## KInP₂S₇ in C2, no. 5, biaxially strained by +1.5% in the (010) plane
MACE-MPA-0 (machine-learned potential) results
atomic volume: 27.0 A^3/atom
lab value: unstrained KInP2S7 (C2): volume = 24.74 Å³/atom (diffraction)

## zinc-blende ZnTe
PET-MAD-S 1.6 (machine-learned potential) results
atomic volume: 28.5 A^3/atom
lab value: volume = 28.08 Å³/atom (diffraction)

## monoclinic Nb₆C₅ in C2/m, no. 12
LDA results
atomic volume: 11.8 A^3/atom
lab value: volume = 12.00 Å³/atom (diffraction)

## Pm in Fm-3m
optB88-vdW results
atomic volume: 33.1 A^3/atom

## Sn2SbNbO6 in Pmm2
PBEsol results
atomic volume: 14.9 A^3/atom

## In₂SbBi in P2₁/m, no. 11
PBEsol results
atomic volume: 28.4 A^3/atom

## Sb2O5 in P21/c
SevenNet-l3i5 (machine-learned potential) results
remark: doubtful
atomic volume: 12.0 A^3/atom
lab value: Sb2O5 (C2/c): volume = 11.37 Å³/atom (diffraction)

## TiS2 in P-3m1
GFN1-xTB (tight binding) results
remark: doubtful: it relaxed to a cell whose proportions differ from the given one's by over 8%
atomic volume: 17.3 A^3/atom
lab value: volume = 19.14 Å³/atom (diffraction)

## Cu₄SiCS₆ in C2, no. 5
PET-OMat-S+D3(BJ) (machine-learned potential) results
atomic volume: 17.3 A^3/atom

## titanium(IV) oxide in P4₂/nmc, no. 137, at a pressure of 10 GPa
Buckingham (force field) results
atomic volume: 9.1 A^3/atom
lab value: TiO2 (P42/mnm) at ambient pressure: volume = 10.41 Å³/atom (diffraction)

## Pt₃TeSe₅ in P3m1, no. 156, biaxially strained by +3% in the (0001) plane
PBE+D3(BJ) results
atomic volume: 20.8 A^3/atom

## KCO2 in C2/m
PET-OMat-S+D3(BJ) (machine-learned potential) results
atomic volume: 15.2 A^3/atom
lab value: KCO2 (Pbam): volume = 14.35 Å³/atom (diffraction)

## CoB in Cmcm
MACE-MPA-0 (machine-learned potential) results
atomic volume: 7.9 A^3/atom
lab value: CoB (Pnma): volume = 7.86 Å³/atom (diffraction)

## zinc-blende GaBi in F-43m
PBEsol results
atomic volume: 31.8 A^3/atom

## Ru₃O₄ in Fd3̄m, no. 227
PBEsol results
atomic volume: 11.1 A^3/atom

## Cu5Zn in P-3m1, -1.2% biaxial strain in the (11-20) plane
MACE-MPA-0 (machine-learned potential) results
atomic volume: 12.2 A^3/atom

## Pd₂LiBi in Fm3̄m, no. 225
PBEsol results
atomic volume: 16.8 A^3/atom

## ZnHgSeTe in P3m1, no. 156
SevenNet-0 (machine-learned potential) results
atomic volume: 30.2 A^3/atom

## Co₂Al₅ in P6₃/mmc, no. 194, biaxially strained by +2.4% in the (0001) plane
MEAM (force field) results
atomic volume: 14.5 A^3/atom
lab value: unstrained Co2Al5 (P63/mmc): volume = 13.67 Å³/atom (diffraction)

## indium monoantimonide in P4/mmm, no. 123, relaxed from Cmmm
optB88-vdW results
atomic volume: 29.3 A^3/atom
lab value: InSb (F-43m): volume = 33.85 Å³/atom (diffraction)

## HfSc₃N₄ in Pm3̄m, no. 221
RPBE results
atomic volume: 11.7 A^3/atom

## TaNb₃N₄ in Pmm2, no. 25, biaxially strained by -2% in the (001) plane
PET-OMAD-S (machine-learned potential) results
atomic volume: 10.2 A^3/atom

## marcasite-type RuAs2 in Pnnm
PET-MAD-S 1.6+D3(BJ) (machine-learned potential) results
atomic volume: 16.6 A^3/atom
lab value: volume = 16.61 Å³/atom (diffraction)

## SrCaC₂O₆ in Pmc2₁, no. 26, biaxially strained by +1.5% in the (001) plane
CHGNet 0.3.0 (machine-learned potential) results
atomic volume: 13.0 A^3/atom
lab value: unstrained SrCaC2O6 (Pmc21): volume = 12.24 Å³/atom (diffraction)

## Ba3SrSi8 in Cmmm, +0.8% biaxial strain in the (001) plane
PBEsol results
atomic volume: 24.2 A^3/atom

## Sn₆PbSi₃ in Cm, no. 8
r2SCAN results
atomic volume: 30.6 A^3/atom

## Ga4AlAs5 in Imm2, -0.75% uniaxial strain along [100]
GFN1-xTB (tight binding) results
atomic volume: 23.5 A^3/atom

## Ti₂NbMoO₈ in Pm, no. 6
PET-OMat-S (machine-learned potential) results
atomic volume: 11.7 A^3/atom

## Ag₂In₃ in P3̄m1, no. 164
PBE results
atomic volume: 24.0 A^3/atom

## Hf₂VN₃ in P2/m, no. 10, biaxially strained by -2.4% in the (001) plane
PBEsol results
atomic volume: 10.3 A^3/atom

## CuSbOSe in R3m, no. 160
PBEsol results
atomic volume: 18.1 A^3/atom

## cesium monoxide in R3̄m, no. 166
PBE results
atomic volume: 39.2 A^3/atom
lab value: volume = 33.10 Å³/atom (diffraction)